Calculated properties

Formula	Space group	Method	Remark	Result	experiment
RbCa<sub>5</sub>Ta<sub>2</sub>Nb<sub>4</sub>O<sub>19</sub>	Pmc2<sub>1</sub>, orthorhombic	DFT-r2SCAN	-	largest local moment 0.29 μ_B; net magnetization 0.00 T; Fermi-level spin polarization magnitude 0.00 %; magnetic energy difference ΔE = E<sub>other</sub> − E<sub>FM</sub> (lowest-energy other order) -9 meV per magnetic atom	-
Fe<sub>3</sub>Ir<sub>2</sub>	C2/m, monoclinic	DFT-r2SCAN	-	largest local moment 3.03 μ_B; net magnetization 0.00 T; Fermi-level spin polarization magnitude 0.00 %; magnetic energy difference ΔE = E<sub>other</sub> − E<sub>FM</sub> (lowest-energy other order) -83 meV per magnetic atom	-
VCr2C2	Cmcm	DFT-r2SCAN	-	largest local moment 1.83 μ_B; net magnetization 0.00 T; Fermi-level spin polarization magnitude 0.00 %; magnetic energy difference ΔE = E<sub>other</sub> − E<sub>FM</sub> (lowest-energy other order) -117 meV per magnetic atom	-
Sc<sub>3</sub>HfC<sub>2</sub>	P-3m1, trigonal	DFT-r2SCAN	the magnetic order is undecided	largest local moment 0.53 μ_B; net magnetization 0.11 T; Fermi-level spin polarization magnitude 3 %; magnetic energy difference ΔE = E<sub>other</sub> − E<sub>FM</sub> (lowest-energy other order) 0.0 meV per magnetic atom	-
Sr7LaMn8Se8O48	P1	r2SCAN+U	the magnetic order is undecided	largest local moment 3.31 μ_B	-
GdCu<sub>8</sub>Mg<sub>3</sub>Si<sub>4</sub>PTe<sub>3</sub>Se<sub>12</sub>	Pm, monoclinic	HSEsol	-	largest local moment 7.00 μ_B; net magnetization 0.00 T; magnetic energy difference ΔE = E<sub>other</sub> − E<sub>FM</sub> (lowest-energy other order) -2 meV per magnetic atom	-
CaMn<sub>2</sub>P<sub>2</sub>	P-3m1, trigonal	DFT-r2SCAN	-	largest local moment 3.84 μ_B; net magnetization 0.00 T; magnetic energy difference ΔE = E<sub>other</sub> − E<sub>FM</sub> (lowest-energy other order) -407 meV per magnetic atom	ordered moment = 4.2 μB (single crystal, for Mn, 6 K, single-crystal neutron diffraction)
Ba<sub>2</sub>CaRuO<sub>6</sub>	Fm-3m, cubic	DFT-r2SCAN	-	largest local moment 1.07 μ_B; net magnetization 0.16 T; Fermi-level spin polarization magnitude 100 %; magnetic energy difference ΔE = E<sub>other</sub> − E<sub>FM</sub> (lowest-energy other order) 9 meV per magnetic atom	-
Lu2FeCo5B2	P4/mbm	DFT-r2SCAN	-	largest local moment 3.16 μ_B; net magnetization 0.50 T; Fermi-level spin polarization magnitude 21 %; magnetic energy difference ΔE = E<sub>other</sub> − E<sub>FM</sub> (lowest-energy other order) 9 meV per magnetic atom	-
GeV<sub>2</sub>F<sub>12</sub>	P2<sub>1</sub>, monoclinic	r2SCAN+U+rVV10	the magnetic order is undecided	largest local moment 0.73 μ_B; net magnetization 0.13 T; magnetic energy difference ΔE = E<sub>other</sub> − E<sub>FM</sub> (lowest-energy other order) 0.0 meV per magnetic atom	-
Co<sub>4</sub>GeB	Pnma, orthorhombic	DFT-r2SCAN	the magnetic order is undecided	largest local moment 1.46 μ_B; net magnetization 0.00 T; Fermi-level spin polarization magnitude 0.00 %; magnetic energy difference ΔE = E<sub>other</sub> − E<sub>FM</sub> (lowest-energy other order) -2 meV per magnetic atom	-
CuRe<sub>2</sub>O<sub>8</sub>	P-1, triclinic	r2SCAN+U+rVV10	the magnetic order is undecided	largest local moment 0.77 μ_B; net magnetization 0.07 T; magnetic energy difference ΔE = E<sub>other</sub> − E<sub>FM</sub> (lowest-energy other order) 0.0 meV per magnetic atom	CuRe2O8 (C2/m): saturation moment per atom = 0.09091 μB (powder, 2 K, VSM M-H curve to 9 T)
Ni<sub>13</sub>Ir<sub>8</sub>Si<sub>2</sub>B<sub>6</sub>	Fm-3m, cubic	DFT-r2SCAN	-	largest local moment 1.07 μ_B; net magnetization 0.17 T; Fermi-level spin polarization magnitude 25 %	-
PdAlO<sub>4</sub>	I4<sub>1</sub>md, tetragonal	DFT-r2SCAN	-	largest local moment 0.20 μ_B; net magnetization 0.20 T; Fermi-level spin polarization magnitude 100 %; magnetic energy difference ΔE = E<sub>other</sub> − E<sub>FM</sub> (lowest-energy other order) 45 meV per magnetic atom	-
Ni<sub>4</sub>PtO<sub>6</sub>	Fddd, orthorhombic	r2SCAN+U	-	largest local moment 1.67 μ_B; net magnetization 0.00 T; magnetic energy difference ΔE = E<sub>other</sub> − E<sub>FM</sub> (lowest-energy other order) -59 meV per magnetic atom	-
FeWN<sub>2</sub>	P6<sub>3</sub>/mmc, hexagonal	DFT-r2SCAN	-	largest local moment 3.41 μ_B; net magnetization 1.19 T; Fermi-level spin polarization magnitude 100 %; magnetic energy difference ΔE = E<sub>other</sub> − E<sub>FM</sub> (lowest-energy other order) 17.6 meV per magnetic atom	-
La<sub>2</sub>Co<sub>2</sub>Al	C2/c, monoclinic	DFT-r2SCAN	-	largest local moment 1.08 μ_B; net magnetization 0.00 T; Fermi-level spin polarization magnitude 0.00 %; magnetic energy difference ΔE = E<sub>other</sub> − E<sub>FM</sub> (lowest-energy other order) -10.4 meV per magnetic atom	-
RbCoO<sub>2</sub>	I-42d, tetragonal	DFT-HSE06	-	largest local moment 2.84 μ_B; net magnetization 0.00 T; magnetic energy difference ΔE = E<sub>other</sub> − E<sub>FM</sub> (lowest-energy other order) -271.5 meV per magnetic atom	-
TaTeSe	P-3m1, trigonal	r2SCAN+rVV10	-	largest local moment 0.39 μ_B; net magnetization 0.00 T; Fermi-level spin polarization magnitude 0.00 %; magnetic energy difference ΔE = E<sub>other</sub> − E<sub>FM</sub> (lowest-energy other order) -8 meV per magnetic atom	-
BeCoRhO<sub>4</sub>	Pnma, orthorhombic	r2SCAN+U	-	largest local moment 2.40 μ_B; net magnetization 0.35 T; Fermi-level spin polarization magnitude 100 %; magnetic energy difference ΔE = E<sub>other</sub> − E<sub>FM</sub> (lowest-energy other order) 29 meV per magnetic atom	-
V<sub>3</sub>Ru<sub>2</sub>Au<sub>2</sub>	I4/mmm, tetragonal	DFT-r2SCAN	-	largest local moment 1.33 μ_B; net magnetization 0.00 T; Fermi-level spin polarization magnitude 0.00 %	-
Ba2AgRuO6	C2/m	DFT-r2SCAN	-	largest local moment 0.99 μ_B; net magnetization 0.00 T	-
Cd2Ir2O7	Fd-3m	DFT-r2SCAN	the magnetic order is undecided	largest local moment 0.45 μ_B; net magnetization 0.08 T; Fermi-level spin polarization magnitude 31 %; magnetic energy difference ΔE = E<sub>other</sub> − E<sub>FM</sub> (lowest-energy other order) -4 meV per magnetic atom	-
Ba<sub>8</sub>GeMo<sub>7</sub>O<sub>32</sub>	P2, monoclinic	r2SCAN+U	-	largest local moment 0.52 μ_B; net magnetization 0.03 T; magnetic energy difference ΔE = E<sub>other</sub> − E<sub>FM</sub> (lowest-energy other order) 2 meV per magnetic atom	-